Calculated properties

Crystal, Symmetry, System, Method, Remark, Result, experiment
orthorhombic BaLa2O4, Cmcm, -, HSE06, -, calculated smallest direct gap 4.096 eV, -
RbKCl2, R-3m, -, HSE06, -, calculated smallest direct gap 6.288 eV, -
trigonal S2Se4SiSn2, P3m1, at 2 GPa, HISS, -, calculated smallest direct gap 1.691 eV, -
cubic BrORb3, Pm-3m, -, HSE06@PBE, -, calculated smallest direct gap 1.837 eV, -
rhombohedral S2Sb2SnTe2, R3m, -, r²SCAN, doubtful: the gap is so narrow that the bands may be crossed or inverted, calculated smallest direct gap 0.140 eV, -
monoclinic C2KO2, C2/m, -, HSE06, -, calculated smallest direct gap 4.252 eV, -
Al5P2As2Sb, Imm2, -, HSE06, -, calculated smallest direct gap 1.288 eV, -
monoclinic F8Sn2Zr, C2/m, +2.4% biaxial strain in the (001) plane, DD-RSH-CAM, -, calculated smallest direct gap 7.125 eV, -
CaOsRuO6, P312, -, evGW0@r2SCAN, -, calculated smallest direct gap 0.558 eV, -
orthorhombic tridymite (SiO2), C2221, +1% biaxial strain in the (100) plane, HSE06, -, "calculated smallest direct gap 7.330 eV; energy relative to the unstrained cell 0.899 meV/atom; mean in-plane stress, positive in tension 0.911 GPa", "unstrained SiO2 (P42/mnm): optical gap = 8.75 eV (single crystal, 290 K, optical absorption threshold)"
monoclinic S4Te3Y4, C2/m, +3.6% shear strain between [100] and [010], HSE06, -, calculated smallest direct gap 2.193 eV, -
rhombohedral ordered MgS0.5Se0.5, R-3m, -, HSE06, -, calculated smallest direct gap 3.703 eV, -
tetragonal lithium aluminum disulfide, I-42d, -, HSE06, -, calculated smallest direct gap 4.587 eV, -
MgCdZn2S4, R3m, "-3.6% uniaxial strain along [11-20], other dimensions held", PBEsol, -, calculated smallest direct gap 1.565 eV, -
rhombohedral ordered Ga0.75Al0.25N, R3m, -1.6% uniaxial strain along [11-20], HSE06, -, "calculated smallest direct gap 3.419 eV; energy relative to the unstrained cell 2.827 meV/atom; uniaxial stress, positive in tension -5.127 GPa", "Ga0.75Al0.25N (alloy, P63mc): band gap = 3.95 eV (film, 106 nm, 300 K, spectroscopic ellipsometry)"
orthorhombic selenium(IV) oxide, P212121, -, DD-PBE0, -, calculated smallest direct gap 5.657 eV, -